Simulation summary

Q: What does r2SCAN+rVV10 give for orthorhombic cadmium telluride (CdTe) [Pmmn]?
A: The volume is 34.3 Å³ per atom.
Experiment gives CdTe (F-43m) a volume of 34.01 Å³/atom (diffraction).

Q: What does r2SCAN+rVV10 give for monoclinic Ba2In3PaTe6 [C2/m]?
A: The electrons per atom (filled shells, Pa 5f) is 1.7, the band centre from the valence band top (filled shells, Pa 5f) is -1.18 eV, the electrons per atom (filled shells, Te 5s) is 1.7, the band centre from the valence band top (filled shells, Te 5s) is -10.62 eV, the electrons per atom (filled shells, Te 5p) is 4.6 and the band centre from the valence band top (filled shells, Te 5p) is -2.19 eV.

Q: What does r2SCAN+rVV10 give for orthorhombic AgSn2Te3 [Immm]?
A: The calculated band gap with spin-orbit coupling is 0.00 eV.

Q: What does DFT-r2SCAN give for hexagonal SrCu3Au2 [P6/mmm]?
A: The shear modulus is 37.2 GPa, the Young's modulus is 99.2 GPa, the Poisson ratio is 0.33, the density is 10.3 g/cm³, the hydrostatic bulk modulus is 96.9 GPa and the universal anisotropy index is 0.13.

Task: estimate the DFT-HSE06 result for triclinic NaReH2Cl8 [P-1].
Answer: calculated least direct gap 0.92 eV

Task: estimate the r2SCAN+rVV10 shifted to the HSE06 gap result for K2TlInI4 [P2/m].
Answer: refractive index at long wavelengths 2.05, electronic permittivity 4.20, refractive index at 589 nm 2.15, birefringence at long wavelengths 0.001, birefringence at 589 nm 0.002 and Abbe number 14

Task: estimate the DFT-r2SCAN result for tetragonal Ca2Pt4Ga3Ge [P-4m2].
Answer: shear modulus 31.9 GPa, Young's modulus 87.9 GPa, Poisson ratio 0.38, density 10.2 g/cm³, hydrostatic bulk modulus 119 GPa and universal anisotropy index 0.51

Task: estimate the r2SCAN+rVV10 result for rhombohedral La7HgBr12 [R-3].
Answer: hole mass (in the ab plane) 36 m_e and hole mass (along c) 0.15 m_e

Q: What does DFT-r2SCAN give for monoclinic MnPd3Sn [C2/c]?
A: The plasma frequency is 4.11 eV, the rms Fermi velocity is 5.41 ×10⁵ m/s, the resistivity times mean free path is 16.6 ×10⁻¹⁶ Ω m², the lowest plasma frequency is 3.19 eV, the highest plasma frequency is 5.17 eV and the resistivity times mean free path along best axis is 11.1 ×10⁻¹⁶ Ω m².

Task: estimate the DFT-r2SCAN result for tetragonal KIr4O8 [I4/m].
Answer: interband ε2 (3 eV) 1.3 and interband ε2 (5 eV) 5.3

Task: estimate the DFT-r2SCAN result for monoclinic CdTcO4 [C2/c].
Answer: hole mass (at 8° from the normal to the ab plane) 1.4 m_e, hole mass (at 8° from a) 2.7 m_e and hole mass (along b) 30 m_e

Q: What does DFT-r2SCAN give for monoclinic LaYIrGe2 [C2/m]?
A: The elastic constant (C11) is 128 GPa, the elastic constant (C12) is 64.1 GPa, the elastic constant (C13) is 56.2 GPa, the elastic constant (C22) is 155 GPa, the elastic constant (C23) is 80.5 GPa and the elastic constant (C33) is 139 GPa.

Q: What does DFT-r2SCAN give for orthorhombic La3Pt4As4 [Immm]?
A: The mean Bader basin volume (La) is 21.3 Å³, the mean Bader basin volume (Pt) is 22.8 Å³ and the mean Bader basin volume (As) is 20.1 Å³.

Q: What does DFT-r2SCAN give for RuBe2 [P63/mmc]?
A: The resistivity times mean free path along worst axis is 10.6 ×10⁻¹⁶ Ω m² and the spin polarisation of current is -5 %.

Q: What does DFT-HSE06 give for tetragonal AuInSe2 [P42/m]?
A: The calculated band gap is 2.99 eV.

Task: estimate the DFT-r2SCAN result for ScCoC [P42/mmc].
Answer: volume 13.0 Å³ per atom